Formula	Symmetry	System	Method	Remark	Result	lab value
monoclinic Au4In2Sb	P2_1/m	neutral vacancy on the Au sublattice (8-fold site), supercell of 28 atoms	r2SCAN	-	density of states within about 0.4 eV of the Fermi level 0.387 states/eV per atom	-
triclinic Sn4Si4C5Ge3	P1	-	HSE06	doubtful	density of states within about 0.4 eV of the Fermi level 0.078 states/eV per atom	-
orthorhombic YScO3	Imma	Ba replacing Y, 12.5% Ba doping	r2SCAN	-	net spin moment of the cell 1 μB; largest spin moment on one atom 0.651 μB	-
cubic ordered NbW0.5Mo0.5	Fm-3m	-	SevenNet-0 (machine-learned potential)	-	longitudinal speed of sound in a polycrystal 5.018 km/s; transverse speed of sound in a polycrystal 1.812 km/s; elastic Debye temperature 238.2 K	-
trigonal Zr8Ga4CN3	P-3m1	neutral C interstitial, pure-element reservoirs, 48-atom supercell	PET-OMat-S (machine-learned potential)	-	defect formation energy 1.2 eV	-
Pd	Fm-3m	Si substituting for Pd, 1 in 27	r2SCAN	-	density of states within about 0.4 eV of the Fermi level 1.437 states/eV per atom	-
trigonal Mg3Cd3Se4Te2	P3m1	neutral Mg on the Se site (site 2 of 4), pure-element reservoirs, 48-atom supercell	r2SCAN	-	defect formation energy 5.6 eV	-
hexagonal HfZrCS	P-6m2	N replacing C, 1-in-8 replacement	SOGGA	doubtful: it includes the strain energy of another functional's geometry	substitution energy -1.5 eV	-
monoclinic HfSi2	C2/c	Pb replacing Si (next to 6 Hf and 2 Si), 1-in-20 replacement	AM05	doubtful: it includes the strain energy of another functional's geometry	substitution energy 2.6 eV	-
trigonal ordered Na0.5Li0.5VS2	P-3m1	-	evGW@r²SCAN	-	computed band gap 0.9 eV	-
3R-GaSe	-	Li replacing Se (site 2 of 2), 1-in-14 replacement	r2SCAN	-	computed widest gap near the Fermi level 0.522 eV; computed gap between filled and empty levels 0.000 eV	undoped GaSe (R3m): band gap = 2.0 eV
trigonal NbMo2CrN4	P3m1	Sb replacing Nb, 1-in-4 replacement	LDA	-	density of states within about 0.4 eV of the Fermi level 0.459 states/eV per atom	-
tetragonal YMn2B2	I4/mmm	neutral Mn on the Y site, supercell of 25 atoms	PBEsol	-	density of states within about 0.4 eV of the Fermi level 0.722 states/eV per atom; spin polarisation near the Fermi level 32.83 %; net spin moment of the cell 12.4 μB; largest spin moment on one atom 3.662 μB	-
monoclinic ordered BiInS0.5Te2.5	P2/m	-	r²SCAN+D3(BJ)	-	mean distance from In to its 6 nearest neighbours 2.977 Å	-
CeAgGe	-	(11-20)-oriented slab, slab thickness of about 9 Å	PBEsol	-	work function 3.6 eV	-
tetragonal UOS	P4/nmm	As replacing S, 1-in-8 replacement	PBEsol	doubtful	density of states within about 0.4 eV of the Fermi level 1.761 states/eV per atom; spin polarisation near the Fermi level 88.27 %	-
tetragonal Ca2AgCu4As3	P-4m2	-	PBEsol	-	density of states within about 0.4 eV of the Fermi level 0.298 states/eV per atom	-
SrAuSbTe3	P21/m	-	HSE12	-	computed widest gap near the Fermi level 1.090 eV; computed gap between filled and empty levels 1.090 eV	-
LuAlO3	Imma	Cd substituting for Al, 1 in 8	TASK	-	net spin moment of the cell 0.999 μB; largest spin moment on one atom 0.142 μB	-
tetragonal Y2PtCu4Ga3	P-4m2	-	BEEF-vdW	-	density of states within about 0.4 eV of the Fermi level 0.545 states/eV per atom	-
trigonal PtNiAl3	P3m1	Ir replacing Pt, 1-in-6 replacement	r2SCAN	-	substitution energy 0.4 eV	-
SnGe11	P31m	neutral Ge vacancy (site 5 of 5), 36-atom cell, Ge-rich	TM	doubtful: it includes the strain energy of another functional's geometry	defect formation energy 2.4 eV	-
Zr3WN6	Cmc21	neutral Zr vacancy (site 1 of 2), 40-atom cell	optB86b-vdW	doubtful	net spin moment of the cell 0.314 μB; largest spin moment on one atom 0.061 μB	-
triclinic Au6Cu3Ga2	P-1	-	TM	-	density of states within about 0.4 eV of the Fermi level 0.290 states/eV per atom	-